First-principles data

ullmannite (NiSbS) / r2SCAN+rVV10 / magnetic moment: 0.00 Bohr magnetons per atom
Hg3(AsO4)(BO3) [Pna21, no. 33] / DFT (r2SCAN) / ΔHf: -1.12 eV per atom
V2As4O15 [P21] / hybrid DFT (HSE06) / calculated direct band gap: 3.73 eV
Mg15Cd8ZnTe8Se16 [P1, no. 1] / HSEsol / calculated VBM–CBM gap: 2.68 eV
ZnTi3N2 [P63/mmc, no. 194], dilute solid solution of phosphorus / DFT (r2SCAN) / heat of solution of phosphorus on the nitrogen sublattice: 0.14 eV / E_sol(P_N) at the solubility limit: 2.67 eV / volume change per P atom substituting for N: 10.6 Å^3
K2SiP2 [Ibam] / r2SCAN+rVV10 / D_calc: 2.10 g/cm3 / decomposition energy (negative if stable): -104 meV/atom / cohesion energy: 3.36 eV per atom
scheelite-type PbMoO4 / r2SCAN (on a learned potential's structures, which DFT didn't relax again where its forces were small, with any size correction from that potential's own relaxations) / interstitial Cu migration barrier along the lowest-energy path: 0.486 eV
Dy3GaSe2 [Immm, no. 71] / DFT (r2SCAN) / volume per atom: 24.4 Å^3/atom
Rb4CdCl6 [R-3c, no. 167] / a search for hops corrected in HSE06 (with a learned potential, which alone relaxed some or all structures) / V_Cl hopping barrier E_mig for the easiest percolating pathway at the HSE06 level: 0.353 eV
Cs8CoAu8I16Br7 [P1, no. 1] / r2SCAN+rVV10 / bulk modulus: 14 GPa
ScZr2Sn [Cmcm, no. 63], (221) slab / DFT (r2SCAN) / surface formation energy: 1.48 J m⁻²
BaAu2SnS4 [C2221, no. 20], (011) slab / r2SCAN+rVV10 / surface formation energy: 0.38 J m⁻²
Ba2SiSe2S2 [P21/m, no. 11] / r2SCAN+rVV10, with faces that a learned potential relaxed and DFT didn't / formation energy of a 5 nm nanoparticle from MLIP-relaxed slabs (no DFT relaxation): -1.733 eV per atom
Y4CI5 [C2/m] / r2SCAN+rVV10 / D_calc: 5.48 g/cm3 / decomposition energy (negative if stable): -13 meV/atom / cohesion energy: 4.56 eV per atom / density of states at the Fermi energy: 0.44 per eV per atom
Pb2ZnO2Cl2 [C2/m, no. 12], (001) slab / r2SCAN+rVV10 / surface formation energy: 0.21 J m⁻²
KInSe2 [I-42d] / hybrid DFT (HSE06) / calculated VBM–CBM gap: 2.21 eV [measured: KInSe2 (C2/c): band gap 2.71 eV (film, UV/visible spectroscopy)]